SevenNet-0 (machine-learned potential) predicts that PdRu3SiGe3 in Pm has a bulk modulus B0 of 135 GPa.
DFT-LDA gives Ga2TeSe in P-6m2 (+1.2% biaxial strain in the (0001) plane) a lowest zone-center optical phonon frequency (negative if imaginary) of 17.78 cm⁻¹.
WC predicts that Li2Ga in P-62m (remark: doubtful) has a mean density of states in a window of roughly ±0.2 eV centred on EF of 0.300 states/eV per atom.
DFT (PBE) gives TiGeO4 in P-4m2 (at 8 GPa) a unit-cell parameter a of 3.299 Å, a unit cell dimension c of 5.315 Å, a theoretical density of 5.296 g/cm^3, an avg. NN distance rNN of 1.856 Å, a d_min(Ge–first shell) of 1.854 Å and a maximum first-shell bond length around germanium of 1.854 Å.
DFT (PBE) predicts that KTlBr2 in P-3m1 has a hole effective mass mh* harmonically averaged over directions of 1.243 m_0, a shear modulus (VRH average) of 6.43 GPa, a polycrystalline Young's modulus (Hill) of 16.84 GPa, an elastic modulus C11 of 20.22 GPa and an elastic modulus C12 of 11.27 GPa.
DFT (PBE) predicts that CoPd in R-3m has a magnetization M of 1.10 μ_B/atom. Experimentally, CoPd (Fm-3m) has a saturation moment per atom of 1.16 μB (extrapolated to 0 K and infinite field, magnetic induction).
DFT (PBEsol) gives Ag2CO3 in P21/m (+4.5% biaxial strain in the (100) plane) a cell volume per atom of 13.0 A^3/atom. Experiment gives unstrained Ag2CO3 (P21/m) a volume of 12.57 Å³/atom (diffraction).
DFT (PBE) predicts that NbP in P-6m2 has a mean density of states in a window of roughly ±0.2 eV centred on EF of 0.265 states/eV per atom and a ⟨vF⟩ of 3.068 10⁵ m/s.
DFT (PBE) predicts that Ta3W2Ru5 in P2/m (at 16 GPa) has a mean density of states in a window of roughly ±0.2 eV centred on EF of 0.600 states/eV per atom.
DFT (PBEsol) predicts that Ba2NbSnO6 in P4/mmm (-0.75% biaxial strain in the (001) plane) has a strain-induced change in total energy of 1.885 meV atom⁻¹.
DFT (PBEsol) predicts that B3Al2P3As2 in Imm2 (remark: without LO-TO splitting) has an ω_max(Γ) of 687 cm⁻¹.
HSE06@PBE predicts that W4S7Se in P3m1 (+1.6% biaxial strain in the (0001) plane) has a computed band gap Eg of 1.11 eV.
MEAM (force field) gives MnFe in P4/mmm a cell volume per atom of 12.1 A^3/atom.
DFT (PBE) gives IrPt3Ge2Si2 in Pm (+3% biaxial strain in the (001) plane, other dimensions held) an avg. NN distance rNN of 2.467 Å, a d_min(Pt–first shell) of 2.403 Å and a maximum first-shell bond length around platinum of 3.259 Å.
r2SCAN meta-GGA predicts that a two-dimensional structure of GeBi2Te4 (remark: without LO-TO splitting) has an ω_max(Γ) of 154 cm⁻¹.
r2SCAN+D4 gives KLi2AuO2 in Imm2 (remark: doubtful: it includes the strain energy of another functional's geometry) a heat of formation of -1.11 eV atom⁻¹.
DFT-LDA predicts that rocksalt SnSe (-1.2% biaxial strain in the (110) plane) has a strain-induced change in total energy of 3.102 meV atom⁻¹ and a direction-averaged in-plane stress σip (positive for tension) of -1.417 GPa.
PET-MAD-S 1.6 (machine-learned potential) gives Ge3Si in Cm (+1.5% biaxial strain in the (001) plane) a cell volume per atom of 22.6 A^3/atom.
DFT (PBEsol) gives damiaoite (PtIn2) (at 2 GPa) a lowest zone-center optical phonon frequency (negative if imaginary) of 144.1 cm⁻¹.
DFT (PBEsol) gives Mg5ZnO6 in P31m (+0.75% shear strain between [11-20] and [0001]) a hole effective mass mh* harmonically averaged over directions of 1.001 m_0.
MACE-MPA-0+D3(BJ) (machine-learned potential) gives KBiHf2O6 in Amm2 a lowest zone-center optical phonon frequency (negative if imaginary) of 41.51 cm⁻¹.
DFT (PBEsol) gives Pb7S2Se5 in C2/m a theoretical density of 8.234 g/cm^3, an avg. NN distance rNN of 2.991 Å, a unit-cell parameter a of 18.61 Å, a lattice constant b of 4.271 Å, a unit cell dimension c of 10.45 Å and a lattice angle β of the conventional cell of 112.0 °.
DFT (PBEsol) gives In2GaAlSb4 in P3m1 (+1.2% biaxial strain in the (0001) plane) a unit-cell parameter a of 4.517 Å, a unit cell dimension c of 14.61 Å, a theoretical density of 5.234 g/cm^3, an avg. NN distance rNN of 2.727 Å, a d_min(Ga–first shell) of 2.664 Å and a maximum first-shell bond length around gallium of 2.725 Å.
PBE0@PBE predicts that BaPbZr2O6 in P4/mmm has a computed band gap Eg of 5.47 eV.